DFT results

When Ti2ZrSnS8 [P2/m] is calculated with GW (G₀W₀@r2SCAN), the theoretical minimum vertical band gap is 1.392 eV.
In experiments on unstrained MgCN2 (R-3m), a = 3.273, c = 14.128 Å (powder X-ray diffraction). When magnesium carbodiimide [R$\bar{3}$m, rhombohedral] (under uniaxial strain of -3% in the [0001] direction) is calculated with HSE06, the lattice parameter a is 3.309 Å, the lattice parameter c is 13.67 Å, the calculated density is 2.473 g/cm³, the average nearest-neighbour interatomic distance is 1.458 Å, the minimum first-shell distance around N is 1.215 Å and the distance from nitrogen to the furthest atom in its first coordination sphere is 1.215 Å.